Computed values

Co₁₂PdRu₃ (space group P6̄m2, hexagonal)
functional: MACE-MPA-0 (machine-learned potential)
formation energy per atom: 0.13 eV per atom

GaB2As2Sb (space group Imm2), +1% biaxial strain in the (100) plane
functional: DFT-PBEsol
average DOS within approximately ±0.2 eV of the Fermi level: 0.198 states/eV per atom
strain-induced change in total energy: 2.629 meV/atom
average in-plane stress (σxx + σyy)/2 (tensile > 0): 2.274 GPa

CuNiO₂ (space group C2/m, monoclinic), uud spin arrangement
functional: SOGGA
average DOS within approximately ±0.4 eV of the Fermi level: 0.536 states/eV per atom
DOS spin polarization near EF: 11.15 %
maximum site-projected spin moment: 0.998 μ_B
energy relative to the FM-initialized state: 42.76 meV per Ni atom

Cs₂O (cesium oxide) (space group Pnnm, orthorhombic)
functional: SCAN
relative energy vs. the R3̄m polymorph: 57.38 meV/atom

Ba₃HfZr₂As₆ (space group C2/m, monoclinic), fixed Ba₃HfZr₂P₆ cell
functional: HISS
computed band gap Eg: 0.00 eV

Ni₃Pt₄Cu (space group P4/mmm, tetragonal), +3% strain along [001], no Poisson relaxation
functional: DFT-PBEsol
computed band gap Eg: 0.00 eV

Cu2CdGeTe4 (space group I-42m), -1.2% biaxial strain in the (001) plane
functional: PET-OMAD-S (machine-learned potential)
volume: 27.9 Å3/atom

HfZrTi₂Pd₄Cu₄Al₄ (space group I4̄2m, tetragonal)
functional: DFT-r2SCAN
formation energy per atom: -0.60 eV per atom

Pt₃Ag₅ (space group P4/mmm, tetragonal)
functional: PET-MAD-S 1.6 (machine-learned potential)
θD^el: 214.0 K

C₂H₁₈ZnN₂O₁₂S₂ (space group P1̄, triclinic), at a pressure of 1 GPa
functional: r2SCAN+rVV10+SOC
computed minimum direct band gap: 6.099 eV

BeCd₄S₅ (space group I4̄, tetragonal), +2.25% biaxial strain in (001), no Poisson relaxation
functional: DFT-HSE06
average electron effective mass: 0.19 m_0

V₃Se₄ (space group P1̄, triclinic), +0.75% strain applied along the [100] axis
functional: DFT-PBEsol
volume: 17.1 Å3/atom
observed: unstrained V3Se4 (C2/m): volume 18.24 Å³/atom (diffraction)

β-manganese pyrovanadate, -0.8% (001) biaxial strain
functional: DFT-HSE06
frequency of the lowest Γ-point optical mode (negative values denote imaginary frequencies): 89.32 1/cm

FeCo2Sn (space group P4/mmm)
functional: DFT-PBEsol
formation energy per atom: 0.03 eV per atom

La₄RhAu₂In (space group R3̄m, rhombohedral), at a pressure of 3 GPa
functional: DFT-r2SCAN
average DOS within approximately ±0.2 eV of the Fermi level: 0.605 states/eV per atom

Ta₇In (space group Cmmm, orthorhombic)
functional: DFT-r2SCAN
longest In bond length in the first coordination shell: 3.397 angstrom